DFT results

With PBEsol, we obtain for Li<sub>4</sub>ScNbN<sub>4</sub> (space group P2/m) a hole effective mass m<sub>h</sub>* harmonically averaged over directions of 0.479 m_e. With MACE-MPA-0 (machine-learned potential), we obtain for B1 GeC an E<sub>f</sub> of 1.21 eV/atom. With PBEsol, we obtain for HfTiVN<sub>3</sub> (space group I4mm) (under biaxial strain of +2.4% in the (001) plane) a (001) out-of-plane strain of -1.065 %. With r2SCAN+D3(BJ), we obtain for CuBr-IV (space group P4/nmm) (+2.25% biaxial strain in the (001) plane) an atomic volume of 21.5 Å³/atom. Experimentally, unstrained CuBr (F-43m) has a volume of 23.03 Å³/atom (diffraction). Calculations on Li<sub>2</sub>NiCr<sub>3</sub>O<sub>8</sub> (space group R-3m) with PBE+U yield an atomic volume of 10.3 Å³/atom. With SevenNet-l3i5 (machine-learned potential), we obtain for TiVC<sub>2</sub> (space group Fd-3m) a v<sub>t</sub> (polycrystal) of 5.427 km s⁻¹ and a Debye temperature from elastic wave velocities of 845.2 K. Calculations on orthorhombic ZnSiN<sub>2</sub> (space group Pna2<sub>1</sub>) (under biaxial strain of +1% in the (001) plane) with PBE+D3(BJ)+U yield an average electron effective mass of 0.34 m_e. With PBEsol, we obtain for MgIr2O4 (space group Fd-3m) (+1% biaxial strain in the (001) plane) (remark: doubtful) a hole effective mass m<sub>h</sub>* harmonically averaged over directions of 4.870 m_e. With PBE, we obtain for Ga<sub>2</sub>NAs (space group P3m1) (uniaxially strained by +1% along [11-20]) a unit-cell edge length a of 3.629 Å, a unit-cell edge length c of 6.087 Å, a density of 5.426 g/cm^3, an average nearest-neighbor distance of 2.116 Å, a distance from arsenic to the closest atom in its first coordination shell of 2.373 Å and a d<sub>max</sub> from As to its first coordination shell of 2.498 Å. With LDA, we obtain for MgCoO2 (space group R-3m) an average DOS within approximately ±0.2 eV of the Fermi level of 0.674 states/eV per atom, a mean Fermi velocity ⟨v<sub>F</sub>⟩ of 1.293 10⁵ m/s, a spin polarization near the Fermi level of -99.99 % and a largest on-site spin moment of 2.538 Bohr magnetons. With PET-OMat-S (machine-learned potential), we obtain for WMo<sub>6</sub>CrN<sub>8</sub> (space group Pm) (under biaxial strain of +2% in the (001) plane) an energy difference ΔE with respect to the unstrained lattice of 15.37 meV atom⁻¹ and a mean in-plane stress σ<sub>∥</sub> (positive = tensile) of 12.01 GPa. Calculations on a nanosheet of As<sub>2</sub>Te<sub>3</sub> (uniaxial strain of +1.5% parallel to the shortest primitive vector) with PET-MAD-S 1.6+D3(BJ) (machine-learned potential) yield an energy difference ΔE with respect to the unstrained lattice of 0.900 meV atom⁻¹ and a 2D uniaxial stress σ (positive in tension) of 0.464 N/m. Calculations on ZrSnTe<sub>4</sub> (space group P2/m) with LDA yield an average DOS within approximately ±0.2 eV of the Fermi level of 0.484 states/eV per atom. With PBE+U, we obtain for LiV<sub>6</sub>O<sub>15</sub> (space group Cm) a largest on-site spin moment of 0.980 Bohr magnetons. Calculations on In4ScAlN6 (space group P3m1) (at 5 GPa) with HSE06 yield a computed minimum direct band gap of 1.844 eV. With PBEsol, we obtain for Hf<sub>3</sub>Si<sub>3</sub>N<sub>8</sub> (space group C2) (at 10 GPa) an atomic volume of 10.9 Å³/atom. Calculations on GaP (space group R-3m) with GFN1-xTB (tight binding) yield a shear modulus (VRH average) of 33.26 GPa, a polycrystalline Young's modulus (Hill) of 84.14 GPa, a relative energy vs. the Pa-3 polymorph of -18.65 meV atom⁻¹, a VRH Poisson's ratio of 0.265, a Vickers hardness (empirical model) of 5.022 GPa and a longitudinal acoustic velocity (polycrystalline average) of 5.413 km s⁻¹. In experiments on GaP (F-43m), the shear modulus is 56.5 GPa, the Young's modulus is 139 GPa (polycrystal, 298 K), the Poisson's ratio is 0.31 (single crystal) and the longitudinal speed of sound is 6.3 km/s. In experiments on GaP (zincblende, F-43m), the Knoop hardness is 964 kgf/mm². Calculations on GaAlNP (space group Pmm2) with PET-MAD-S 1.6 (machine-learned potential) yield a bulk modulus B of 124 GPa. With PBE, we obtain for CsCl-type RbCl (uniaxially strained by +3.6% along [110]) (remark: without LO-TO splitting) a top zone-centre optical mode of 96 cm^-1. Measurements on RbCl (Fm-3m) find a highest zone-centre phonon of 118 cm⁻¹ (film, far-infrared transmission). Calculations on TiSiO4 (space group F-43m) with PET-OMat-S (machine-learned potential) yield a bulk modulus B of 112 GPa. With SevenNet-0 (machine-learned potential), we obtain for In<sub>3</sub>AsSb<sub>2</sub> (space group I4/mmm) (biaxially strained by -4.5% in the (001) plane, cell otherwise fixed) an energy difference ΔE with respect to the unstrained lattice of 53.09 meV atom⁻¹ and a mean in-plane stress σ<sub>∥</sub> (positive = tensile) of -7.721 GPa. Calculations on Sc<sub>2</sub>GaAlO<sub>6</sub> (space group P-6m2) (under biaxial strain of -0.75% in the (10-10) plane) with LDA yield a computed minimum direct band gap of 3.384 eV. Calculations on BaMg2Bi2 (space group P-3m1) (-1.2% uniaxial strain along [0001]) with LDA yield a minimum optical phonon frequency ω<sub>min</sub> at the Γ point (imaginary modes negative) of 52.65 cm^-1. With PBEsol, we obtain for O3-NaScO<sub>2</sub> (under biaxial strain of +3% in the (0001) plane) a minimum optical phonon frequency ω<sub>min</sub> at the Γ point (imaginary modes negative) of 155.1 cm^-1, an orientationally averaged electronic relative permittivity ε<sub>r</sub>,∞ of 3.910, a directionally averaged long-wavelength refractive index of 1.977 and a birefringence Δn (n<sub>e</sub> − n<sub>o</sub>) of -0.304.